Simulation summary

Pt<sub>2</sub>S<sub>5</sub>SeTi (P3m1) by DFT (LDA) (remark: doubtful: it includes the strain energy of another functional's geometry) → E<sub>form</sub> -0.8 eV/atom
Ag<sub>4</sub>Sc<sub>5</sub>Zn(1 1 0) (P4/mmm), thickness t = 7.2 Å by r2SCAN+D3(BJ) → work function Φ 3.7 eV
CdPb<sub>3</sub>Sn<sub>3</sub>Te<sub>7</sub> (P1), neutral Cd<sub>Te</sub> (site 4 of 7), 28-atom host supercell, chemical potentials taken from the elemental phases by WC (remark: doubtful: it includes the strain energy of another functional's geometry) → formation energy E<sub>f</sub> 2.1 eV
Al<sub>2</sub>CaPd<sub>4</sub>Y(11-20) (P-6m2), thickness t = 4.3 Å by HSE12s → computed energy gap 0.0 eV
KInCl3 (R3), Cd substituting for In (site 1 of 2), 1 in 8 by DFT (r2SCAN) (remark: doubtful) → ΔE<sub>sub</sub> 0.9 eV
NbMoS2Se2 (Imm2), I substituting for S (next to 3 Nb), 25% I by hybrid DFT (HSE06) → D(E) averaged from about 0.4 eV below to about 0.4 eV above E<sub>F</sub> 0.210 states/eV per atom
ZrTaN3 (Pnma), (100) surface, 11.4 Å film by DFT (LDA) (remark: doubtful: it includes the strain energy of another functional's geometry) → γ<sub>surf</sub> 1.6 J/m^2
Cu<sub>2</sub>SSeTeZr (P-1), As<sub>Te</sub>, substituted fraction x = 1/4 by DFT (r2SCAN) → lattice constant a 3.896 angstrom, cell parameter along the b axis 7.031 angstrom, length of lattice vector c 9.956 angstrom, ⟨d<sub>NN</sub>⟩ (dopant site, 3-fold coordination) 2.465 angstrom, relative variation of the volume per atom -3.896 %
CuS<sub>2</sub>SeY<sub>4</sub> (P2/m), Ta<sub>Y</sub> (next to 2 Cu, 3 S and 1 Se), substituted fraction x = 1/16 by hybrid DFT (HSE06) → ΔE<sub>sub</sub> 3.0 eV
Br<sub>3</sub>CsIn(0 1 0) (P-1), thickness t = 7.5 Å by HISS → ionization potential 6.6 eV
PtRu (R-3m) by DFT-PBEsol → mean atomic volume 14 A^3/atom
L10 NiPt (P4/mmm) by hybrid DFT (HSE06) (remark: doubtful: the run may have ended in a false, metastable or unconverged electronic or spin state) → net magnetic moment of the simulation cell (spin only) 24.3 Bohr magnetons, maximum local spin moment 1.288 Bohr magnetons; vs experimental value: Ni0.5Pt0.5 (alloy, Fm-3m): ordered moment = 0.28 μB (for Ni, magnetic diffuse neutron scattering)